Compound; Symmetry; System; lab value; Functional; Remark; Result
WCr2PtC; P4/mmm; +1% biaxial strain in the (001) plane, other dimensions held; -; r2SCAN; -; net magnetic moment 0.00 μB/atom
Ti3Pt4; I4/mmm; -; -; HSE06; -; calculated band gap 0.00 eV
PtAl4Sn; P4/mmm; -; -; PET-OMat-S (machine-learned potential); -; formation energy -0.36 eV/atom
epsilon-bismuth trioxide; -; -; -; PBEsol; -; mean electron effective mass 0.54 m_e
Y2TaNbO8; P2; on the lattice of In2TaNbO8; -; HSE06+BSE; -; "binding energy of the lowest direct exciton 0.932 eV; energy of the lowest bright exciton 4.857 eV; reflectance at 589 nm 14.14 %; refractive index at 589 nm 2.206"
Fe3PdNi12; P4/mmm; -; -; PET-OMat-S (machine-learned potential); -; lowest optical phonon at the zone centre (negative if imaginary) 83.39 cm⁻¹
Hf2TlN; R3m; -; -; TM; -; "density of states within about 0.2 eV of the Fermi level 0.381 states/eV per atom; mean Fermi velocity 4.536 10⁵ m/s"
Zr2CrWTa4C8; P-1; -; -; r2SCAN; -; net magnetic moment 0.14 μB/atom
Bi2Ge2O7; Fd-3m; -; -; LDA; doubtful: it includes the strain energy of another functional's geometry; formation energy -1.77 eV/atom
FePtPd2; P3m1; spins parallel; -; MS-B86bl; -; "density of states within about 0.4 eV of the Fermi level 0.911 states/eV per atom; spin polarisation near the Fermi level -15.44 %; largest spin moment on one atom 3.116 μB"
C15 LaNi2; Fd-3m; -; -; r2SCAN; -; "Poisson's ratio (Hill average) 0.372; longitudinal speed of sound in a polycrystal 4.162 km/s; transverse speed of sound in a polycrystal 1.877 km/s; elastic Debye temperature 248.7 K"
C14H4Te12; P2_1; -; -; r²SCAN+D4; -; hole mass (harmonic mean over directions) 0.868 m_e
AlCu7; P2/m; -; -; PET-OMat-S (machine-learned potential); -; volume 12.1 Å³/atom
Rb3TaSeTe3; Cmc2_1; Cm order with 40% unlike pairs; -; PET-OMat-S (machine-learned potential); -; volume 43.7 Å³/atom
Si4H8N2S2; C2/c; -3% biaxial strain in the (100) plane, other dimensions held; -; LDA; doubtful; hole mass (harmonic mean over directions) 3.981 m_e
Zn2In2S5; R3m; -2.25% biaxial strain in the (11-20) plane; unstrained Zn2In2S5 (hexagonal, polytype III_a, R3m): c = 46.27 Å; HSE06+D3; -; "lattice constant c 44.35 Å; density 4.508 g/cm³; mean distance to the nearest neighbour 2.363 Å; shortest distance from S to its first shell of neighbours 2.228 Å; longest distance from S to its first shell of neighbours 2.578 Å; strain normal to the (11-20) plane 2.145 %"
Ba2Pd4AuBi3; P-4m2; -; -; r2SCAN; -; formation energy -0.65 eV/atom
diindium tritelluride (In2Te3); I4_1md; -; In2Te3 (F-43m): smallest direct gap = 1.14 eV (298 K); HSE06; -; "calculated smallest direct gap 2.032 eV; median energy of the optical transitions 4.807 eV"
Ga2Al4N3As3; Cm; -; -; PET-OMAD-S (machine-learned potential); doubtful: this method may have relaxed the cell to another structure than the given one; lowest optical phonon at the zone centre (negative if imaginary) 55.26 cm⁻¹
BaCaZnS3; Cmcm; -; -; r2SCAN; -; calculated smallest direct gap 2.716 eV
HfWO5; C2/m; -0.5% uniaxial strain along [001]; -; r2SCAN; -; "lattice constant a 7.721 Å; lattice constant b 7.799 Å; lattice constant c 6.811 Å; density 7.468 g/cm³; mean distance to the nearest neighbour 1.885 Å; shortest distance from O to its first shell of neighbours 1.846 Å"
MoWAl10; P312; -; -; AM05; doubtful: it includes the strain energy of another functional's geometry; formation energy -0.20 eV/atom
Ru2RhNi2Ga5; R-3m; -1% uniaxial strain along [0001]; -; r2SCAN; -; "reflectance at 589 nm 48.97 %; refractive index at 589 nm 2.638; extinction coefficient at 589 nm 2.728; refractive index at 193 nm 2.437; extinction coefficient at 193 nm 2.227"
Ti2FeIr2CuGa2; P-4m2; -0.5% biaxial strain in the (001) plane; -; BEEF-vdW; -; "density of states within about 0.2 eV of the Fermi level 0.473 states/eV per atom; spin polarisation near the Fermi level 19.65 %; largest spin moment on one atom 1.522 μB; energy relative to the unstrained cell 0.599 meV/atom; mean in-plane stress, positive in tension -1.200 GPa"
Ti2Pt3S5Se5; P3m1; -; -; rev-vdW-DF2; -; density of states within about 0.4 eV of the Fermi level 0.316 states/eV per atom
LiCu2InTiSe4; P-42m; -; -; PET-OMat-S (machine-learned potential); -; volume 26.1 Å³/atom
Co3As; Pm-3n; -; -; PBEsol; -; lowest optical phonon at the zone centre (negative if imaginary) -69.31 cm⁻¹
TlInCl6; C2; -3.6% biaxial strain in the (001) plane; -; mBEEF; -; mean electron effective mass 1.10 m_e
C10H14MgN4O8; P-1; at 3 GPa; C10H14MgN4O8 (P-1) at ambient pressure: volume = 9.69 Å³/atom (293 K, diffraction); r²SCAN+rVV10; -; volume 8.0 Å³/atom
Hf2Mn3Ir; R-3m; spins parallel; -; r2SCAN; -; net magnetic moment 0.95 μB/atom
SrPtSn2Ge; I4mm; -; -; SG4; -; density of states within about 0.2 eV of the Fermi level 0.268 states/eV per atom
Au4CuIn4; I-42m; -; -; optB88-vdW; -; density of states within about 0.2 eV of the Fermi level 0.329 states/eV per atom